Calculated properties

compound	symmetry	system	experiment	theory	calculated band gap [eV]
monoclinic GeTe	C2/m	-	GeTe (amorphous): optical gap = 0.5 eV (300 K, photon energy where absorption coefficient is 100 cm-1, optical absorption)	M06-SX	0.0
monoclinic Sc5HfN6 (010)	C2/m	9.5 Å film	-	HSE03	0.0
rhombohedral Fe2CoNi (11-20)	R3m	7.4 Å film	-	r2SCAN	0.0
tetragonal IrPt3 (100)	P4/nmm	5.5 Å film	-	HSEsol	0.0
trigonal CaCu2As2 (11-20)	P-3m1	6.0 Å film	-	r2SCAN	0.0
orthorhombic Pd3S (100)	Cmcm	14.6 Å film	-	PBEsol	0.0
rhombohedral Hf3C2 (11-20)	R-3m	6.5 Å film	-	HISS	0.0
tetragonal Ba3MgAg2 (110)	P4/mmm	11.4 Å film	-	r2SCAN	0.0
WMoSTe3	Pm	-	-	vdW-DF-C09	0.7
tetragonal Cs2AlF5	P4/mmm	-	-	rSCAN	6.6
trigonal Ru2Co3Ni (11-20)	P3m1	7.8 Å film	-	HSE06	0.0
rhombohedral BaRhAg2In4 (11-20)	R-3m	4.6 Å film	-	PBEsol	0.0
Cd2HgTe3	Cmc21	-	-	r2SCAN+rVV10	0.7
monoclinic Cu2ZnSiS3Te	Cc	-	-	r2SCAN	0.5
rhombohedral NaCd4P3 (11-20)	R-3m	8.6 Å film	NaCd4P3 (R-3m): band gap = 1.0 eV (nanostructure, diffuse reflectance)	sX-LDA	0.7
Cs2MoOF5	-	(100) film, about 10 Å thick ({110} on the underlying cubic axes)	-	HSE06	3.0
monoclinic AgCrO3F	C2/m	sheet, 2 layers	-	HSEsol	3.3
tetragonal Ta5Sb4 (001)	I4/m	5.3 Å film	-	HSE06	0.0
tetragonal Al4Si (001)	I4/m	14.1 Å film	-	HSE06	0.0
monoclinic ZrSi2O6 (001)	C2/c	5.1 Å film	-	HSE06	5.3
Mo2VSnS8	Imm2	-	-	r2SCAN-L	0.0
monoclinic La8AgCu2 (010)	C2/m	7.7 Å film	-	HSE06	0.0
monoclinic V10CuAu	C2/m	-	-	rSCAN	0.0
Zr4ZnSb	P4/mcc	(101) surface, 4.3 Å film	-	r2SCAN	0.0
monoclinic LaAsP (010)	P21/c	13.4 Å film	-	HSEsol+SOC	0.0
Sc2HfIr3	P4/mmm	(110) surface, 4.4 Å film	-	vdW-DF-cx	0.0
tetragonal CaCo2Si2 (100)	I4/mmm	9.6 Å film	-	HSEsol	0.0
tetragonal TaW4 (100)	I4/m	17.8 Å film	-	HSE06	0.0
Pb2CdSnTe4	R3m	(11-20) surface, 8.9 Å film	-	HISS	1.3
monoclinic Ru3Pt2Ag	Cm	-	-	PBEsol	0.0
triclinic In6HgTe4 (110)	P-1	12.1 Å film	-	r2SCAN	0.0
rhombohedral Ni	R-3m	-	Ni (phase not stated): band gap = 0 eV (a metal, no gap)	HSE06	0.0